Formula	Space group	Theory	Result	observed
PtSi	P4/nmm	PBE	volume 14.8 Å³/atom	PtSi (Pnma): volume 14.79 Å³/atom (diffraction)
PtZnAl4	I422	PBEsol	calculated band gap 0.00 eV	-